Calculated properties

Pb (I4/mmm, no. 139) by CHGNet 0.3.0 (machine-learned potential) (remark: doubtful) => volume 32.2 Å³ per atom; vs measured: Pb (Fm-3m): volume 30.33 Å³/atom (diffraction)
AgCuAl2Se4 (I-42m) by HSE06 => volume 23.3 Å³ per atom
Pb2H2Cl4 (P21/c, no. 14) by r2SCAN+rVV10 => volume 25.7 Å³ per atom
RbCdSbCl6 (P312, no. 149), -1.2% biaxial strain in the (0001) plane by HSE06 => volume 33.4 Å³ per atom